Computed values

HSE06 gives AlN a computed band gap of 5.55 eV. As measured, it has a band gap of 6.2 eV (wurtzite, 298 K).

PBE+D3(BJ) gives trigonal WMo3S7Te [P3m1, No. 156] (ε_biax = -2% in the (0001) plane) an elastic strain energy of 13.45 meV per atom and an avg. in-plane stress (+ = tension) of -5.931 GPa.

PBE predicts that an ultrathin sheet of CdBiSbTe4 has an ionization energy of 4.94 eV.

PBEsol gives C40 CrSi2 ([0001] axis strained uniaxially by -2.4%) (remark: without LO-TO splitting) a highest-frequency Γ mode without LO–TO splitting of 504 cm-1. As measured, CrSi2 (P6222) has a highest zone-centre phonon of 456 cm⁻¹ (the highest Raman-active mode, at 295 K, by Raman spectroscopy, on a single crystal).

SevenNet-l3i5 (machine-learned potential) predicts that tetragonal Bi2TiAlO6 [P4/mmm, No. 123] has a mean atomic volume of 11.7 Å³/atom.

LDA predicts that hexagonal ZrFe6Ge6 [P6/mmm, No. 191] has a net magnetization of 0.78 μB per atom.

GLLB-SC predicts that SiO2 [Ima2] (+0.8% biaxial strain in the (001) plane) has a CBM effective mass of 0.66 m_e. Measurements on SiO2 (amorphous) find an electron mass of 0.5 m_e (film, tunnelling effective mass, thermally grown thin oxide, Fowler-Nordheim tunnelling).

rVV10 gives trigonal K3NaSe2O8 a CBM effective mass of 0.52 m_e.